{"compound": "Hg5Se4Te", "space_group": "I-4m2", "method": "Stillinger-Weber (force field)", "compression modulus [GPa]": 49}
{"compound": "VRu₂IrO₈", "space_group": "Cmm2", "method": "PBE", "calculated energy band gap [eV]": 0.00}
{"compound": "ordered Zr₀.₅Ti₀.₅O₂", "space_group": "I4̄m2", "system": "biaxial ε∥ = -1%, (001) plane", "method": "LDA", "cell volume per atom [Å^3/atom]": 12.4}
{"compound": "1T-TiSe₂", "method": "LDA", "mean density of states in a window of roughly ±0.2 eV centred on EF [states/eV per atom]": 0.326, "Fermi-surface average of vF [10⁵ m/s]": 4.267}
{"compound": "tetragonal Ruddlesden-Popper Sr₃Hf₂O₇", "method": "PBEsol", "cell volume per atom [Å^3/atom]": 14.5}
{"compound": "Hg₇SeSTe₅", "space_group": "Cm", "method": "PET-MAD-S 1.6 (machine-learned potential)", "cell volume per atom [Å^3/atom]": 33.2}
{"compound": "InSn", "space_group": "P6₃/mmc", "method": "PET-OMat-S (machine-learned potential)", "remark": "doubtful: it relaxed to a cell whose proportions differ from the given one's by over 8%", "cell volume per atom [Å^3/atom]": 29.7}
{"compound": "Hf₂ZrO₆", "space_group": "P3̄m1", "system": "under 5 GPa", "method": "r²SCAN", "volumetric strain [%]": -1.761}
{"compound": "AuBiSSe", "space_group": "R3m", "method": "PBE+D4", "mean density of states in a window of roughly ±0.2 eV centred on EF [states/eV per atom]": 0.260, "Fermi-surface average of vF [10⁵ m/s]": 4.233}
{"compound": "zincblende GaP", "space_group": "F4̄3m", "system": "biaxial ε∥ = -1%, (110) plane", "method": "PW91", "wavenumber of the lowest-lying optical phonon at the Brillouin zone centre (negative if imaginary) [cm-1]": 356.9}
{"compound": "ordered Mg₂Ge₀.₅Si₀.₅O₄", "space_group": "P3m1", "method": "rigid-ion Morse (force field)", "Voigt–Reuss–Hill shear modulus [GPa]": 49.31, "E_VRH [GPa]": 128.6, "second-order elastic constant C11 [GPa]": 145.7, "second-order elastic constant C12 [GPa]": 80.87, "second-order elastic constant C13 [GPa]": 64.83, "second-order elastic constant C33 [GPa]": 311.9}
{"compound": "PbSi₃C₂Ge₂", "space_group": "P3m1", "method": "PBEsol", "E_form [eV/atom]": 0.15}
{"compound": "ordered Mg₀.₅Cd₀.₂₅Hg₀.₂₅Te", "space_group": "Cm", "method": "revPBE+D3(BJ)", "electron effective mass [m_e]": 0.12}
{"compound": "Al₂AsPO₈", "space_group": "P222", "method": "optB88-vdW", "remark": "doubtful", "hole eff. mass (directional harmonic avg.) [m_e]": 4.553}
{"compound": "famatinite Cu₃SbS₄", "space_group": "I4̄2m", "system": "biaxial ε∥ = +1.5%, (100) plane", "method": "PBEsol", "mean density of states in a window of roughly ±0.2 eV centred on EF [states/eV per atom]": 0.257, "E_strain [meV atom⁻¹]": 1.991, "average in-plane stress (tensile positive) [GPa]": 1.176}
{"compound": "In₄Ga₃N₇", "space_group": "R3m", "method": "PBE", "mass density [g/cm³]": 6.388, "mean nearest-neighbour distance [Å]": 2.048, "unit-cell edge length a [Å]": 3.420, "length of lattice vector c [Å]": 59.02, "average N-site bond length (4 nearest neighbors) [Å]": 2.101}
{"compound": "ordered W₀.₅Mo₀.₅Se₂", "space_group": "P6̄m2", "method": "rev-vdW-DF2", "E_form [eV/atom]": -0.62}
{"compound": "Co3S4", "space_group": "Fd-3m", "system": "+0.5% biaxial strain in the (001) plane", "experiment": "unstrained Co3S4 (Fd-3m): volume = 14.91 Å³/atom (diffraction)", "method": "MACE-MPA-0 (machine-learned potential)", "cell volume per atom [Å^3/atom]": 14.4}
{"compound": "AlB₃P₄", "space_group": "P4̄3m", "system": "ε_[111] = +0.5%, uniaxial", "method": "GW (G₀W₀@PBEsol)", "calculated Eg (direct) [eV]": 1.498}
{"compound": "MgCd2HgTe4", "space_group": "Cm", "system": "-2.4% uniaxial strain along [001]", "method": "WC", "hole eff. mass (directional harmonic avg.) [m_e]": 0.163, "E_strain [meV atom⁻¹]": 2.129, "applied uniaxial stress (σ > 0 for tension) [GPa]": -0.772}
{"compound": "Ga2B2N3As", "space_group": "Pmm2", "system": "on the lattice of Al2B2N3As", "method": "PBE0", "calculated energy band gap [eV]": 2.54}
{"compound": "Mg₂ZrGeO₆", "space_group": "R3", "method": "PBE", "electron effective mass [m_e]": 0.53}
{"compound": "Ta2MoC3", "space_group": "C2/m", "method": "PET-OMat-S (machine-learned potential)", "Voigt–Reuss–Hill shear modulus [GPa]": 181.7, "E_VRH [GPa]": 457.3, "Poisson's ratio (Hill)": 0.259, "longitudinal sound speed in the polycrystalline material [km/s]": 6.687, "polycrystalline shear wave velocity [km/s]": 3.817, "ΘD (elastic) [K]": 568.5}
{"compound": "Mn₂Fe₅", "space_group": "R3̄m", "method": "PBE", "remark": "doubtful", "unit-cell edge length a [Å]": 2.447, "length of lattice vector c [Å]": 42.02, "mass density [g/cm³]": 8.895, "mean nearest-neighbour distance [Å]": 2.438, "minimum first-shell distance around Fe [Å]": 2.434, "first-shell Fe bond distance (max.) [Å]": 2.451}